Simulation summary

We ran r2SCAN+rVV10 on monoclinic As₂O₂S (P2₁/c) and found that its formation energy is -0.84 eV per atom.

We ran r2SCAN on cubic Lu₂MgO₄ (Fd3̄m) and found that its formation energy is -3.47 eV per atom.

Experiment gives Na3Bi (P63/mmc) a formation enthalpy of -190.5 kJ/mol. When cubic sodium bismuthide is calculated with r2SCAN+rVV10, the formation energy is -0.50 eV per atom.

We ran r2SCAN on monoclinic La₂BeO₄ (P2₁/c) and found that its formation energy is -3.47 eV per atom.

When CdZnS2 (P-4m2) is calculated with r2SCAN+rVV10, the formation energy is -0.86 eV per atom.

We ran r2SCAN on Th2Hf2P2O5 (I4/mmm) and found that its formation energy is -3.10 eV per atom.

When Mg6NbO8 (P2/c) is calculated with r2SCAN, the formation energy is -2.90 eV per atom.

When Ta4PtP (P4/mcc) is calculated with r2SCAN, the formation energy is -0.57 eV per atom.

We ran r2SCAN on tetragonal WRe (P4/nmm) and found that its formation energy is 0.09 eV per atom.

When monoclinic Rb₂NaTlZn₆O₈ (P2₁) is calculated with r2SCAN, the formation energy is -1.46 eV per atom.

When Ca2InGa (Fm-3m) is calculated with PBEsol, the formation energy is -0.47 eV per atom.

We ran HSE06 on rhombohedral TbBiO₃ (R3̄) and found that its formation energy is -2.34 eV per atom.

When tetragonal Sr₄Sn₃O₁₀ (I4/mmm) is calculated with r2SCAN, the formation energy is -2.53 eV per atom.

We ran r2SCAN+rVV10 on monoclinic Y₄Ta₂₀Bi₄Sb₇O₄ (P2/m) and found that its formation energy is -0.79 eV per atom.

We ran r2SCAN0 on GeSiB2As4O13 (P1) and found that its formation energy is -1.87 eV per atom.

We ran r2SCAN on Hf2B2N (P-6m2) and found that its formation energy is -1.25 eV per atom.

Experiment gives VO2 (P21/c) a formation enthalpy of -713 kJ/mol (298 K). We ran r2SCAN on orthorhombic vanadium dioxide (Pbcn) and found that its formation energy is -2.62 eV per atom.

In experiments on ZnAs2 (P21/c), the formation enthalpy is -73.61 kJ/mol (emf of a molten-salt cell). When tetragonal zinc diarsenide (P4₁2₁2) is calculated with r2SCAN, the formation energy is -0.22 eV per atom.

When monoclinic Cs₂MgGeTe₄ (C2/c) is calculated with r2SCAN+rVV10, the formation energy is -0.87 eV per atom.

We ran r2SCAN on tetragonal TiPt₇BeSi (I4mm) and found that its formation energy is -0.80 eV per atom.

We ran r2SCAN on tetragonal InHfTaO₆ (P4₂nm) and found that its formation energy is -2.98 eV per atom.

When orthorhombic GaSbSe (Pnma) is calculated with r2SCAN+rVV10, the formation energy is -0.43 eV per atom.

When monoclinic Tl₂In₁₀Sn₃Te₁₉ (C2) is calculated with r2SCAN+rVV10, the formation energy is -0.38 eV per atom.

When rhombohedral Th₄C₃Sb (R3̄m) is calculated with r2SCAN, the formation energy is -0.58 eV per atom.